DFT results

Compound; Space group; Case; Functional; Calculated bandgap energy [eV]; measured
rhombohedral AsPS6Ti; R3, no. 146; -; MN15-L; 1.78; -
orthorhombic ordered Mo0.5W0.5NbS2Se2; Pmm2, no. 25; -; r2SCAN meta-GGA; 0.00; -
orthorhombic F6NO2Ru; Cmmm, no. 65; -; HSE06+D3(BJ); 3.64; -
trigonal Al9MoRhW; P312, no. 149; -; HSE06 hybrid DFT; 0.00; -
monoclinic Cd5MgTe7Zn; Cm, no. 8; -; r²SCAN0; 2.75; -
SbSO; I4/mmm; -2% uniaxial strain along [110]; AM05; 0.00; -
cubic F6GeRb2; -; -; WC; 6.39; -
rhombohedral AlBiLiO6Sc; R3, no. 146; +3% strain along [1-100], no Poisson relaxation; SOGGA; 1.22; -
rhombohedral F3Na3O3Te; R3, no. 146; pressure: 3 GPa; r2SCAN meta-GGA; 3.51; -
monoclinic Ba3Ca2S6Sn; C2, no. 5; in the Ba3Pb2SnS6 lattice; DD-r²SCANH; 3.35; -
Ba3Lu4O9; R3; +1.5% uniaxial strain along [1-100]; DD-r²SCANH; 6.02; unstrained Ba3Lu4O9 (R3): band gap 5.64 eV (powder, diffuse reflectance)
cubic Al4As3Bi; P-43m, no. 215; -; HSE06 hybrid DFT; 1.00; -
rhombohedral C7GeSi6; R3m, no. 160; -; HSE06 hybrid DFT; 2.57; -
rhombohedral HfMgN2; R-3m, no. 166; -; GLLB-SC; 2.74; -
8H-CSi; P6_3mc, no. 186; +1% (0001) biaxial strain; HSE12s; 2.63; unstrained CSi (8H, P63mc): band gap 2.86 eV (indirect, exciton gap)
cubic AsAuCa2; Fm-3m, no. 225; -; r2SCAN meta-GGA; 0.48; -
orthorhombic C3Si2Zr; Imm2, no. 44; +1.5% [010] uniaxial strain; HSE06 hybrid DFT; 1.06; -
cubic BaMgZn2; Fm-3m, no. 225; -; HSE06 hybrid DFT; 0.00; -
As4Se4Br3Cl; Cm; -; HSE06+D3(BJ); 1.57; -
tetragonal ordered Mg0.4Cd0.2Zn0.4Se; I-4m2, no. 119; in the Mg2CdZn2S5 lattice; MS-PBEl; 2.44; -
monoclinic ordered Sb2STe1.5Se0.5; Pm, no. 6; -; TPSSh; 0.53; -
hexagonal LiTe2V; P6_3/mmc, no. 194; +1% (0001) biaxial strain; B1WC; 0.87; -
Mo2BC; Amm2; -; r2SCAN meta-GGA; 0.00; Mo2BC (Cmcm): band gap 0 eV (a metal, no gap)
monoclinic AlO4Ta; C2/m, no. 12; -; GW (G₀W₀@r²SCAN); 6.43; -